Calculated properties

Formula & Symmetry & Case & Functional & Remark & Highest Γ-point phonon frequency [cm^-1] & measured \\
\hline
CdHgZn$_2$Te$_4$ & I-4, no. 82 & - & DFT (r2SCAN) & without LO-TO splitting & 177 & - \\
Sr$_4$PbTe$_5$ & I4/mmm, no. 139 & - & DFT (r2SCAN) & without LO-TO splitting & 137 & - \\
Pd3AgCu2 & P-3m1 & - & EAM (force field) & without LO-TO splitting & 234 & - \\
VTa$_4$ & R-3m, no. 166 & - & PET-OMAD-S (machine-learned potential) & without LO-TO splitting & 186 & - \\
InS & P-6m2 & - & r²SCAN+D3(BJ) & without LO-TO splitting & 296 & InS (Pnnm): highest zone-centre phonon 317.6 cm⁻¹ (single crystal, 300 K, Raman scattering) \\
La$_6$LuScO$_2$ & Fm-3m, no. 225 & +1% (001) biaxial strain, out-of-plane dimension fixed & hybrid DFT (HSE06) & without LO-TO splitting & 284 & - \\
PbSi$_7$ & P3m1, no. 156 & - & DFT (r2SCAN) & without LO-TO splitting & 486 & - \\
LiTaIrAl & F-43m & - & DFT-PBEsol & without LO-TO splitting & 458 & - \\
Mg2Zn3Se4Te & R3m & -2.4% uniaxial strain along [1-100] & SevenNet-l3i5 (machine-learned potential) & without LO-TO splitting & 300 & - \\
Pb$_2$TeBr$_2$ & R-3m, no. 166 & - & vdW-DF3-opt2 & without LO-TO splitting & 129 & - \\
Nb5Ni & Cmmm & -2% biaxial strain in the (001) plane & DFT (r2SCAN) & without LO-TO splitting & 251 & - \\
TiNbSe4 & P-3m1 & - & r²SCAN+D3(BJ) & without LO-TO splitting & 325 & - \\
TiNbMoRu & F-43m, no. 216 & - & hybrid DFT (HSE06) & without LO-TO splitting & 272 & - \\
Cd$_3$SSe$_2$ & Imm2, no. 44 & - & DFT-PBEsol & without LO-TO splitting & 269 & - \\
Cs2SrCaI2Br4 & I4/mmm & on the lattice of Cs2SrMnI2Br4 & MACE-MPA-0 (machine-learned potential) & without LO-TO splitting & 227 & - \\
ScSi$_2$NbO$_8$ & I-4m2, no. 119 & - & DFT (r2SCAN) & without LO-TO splitting & 1049 & - \\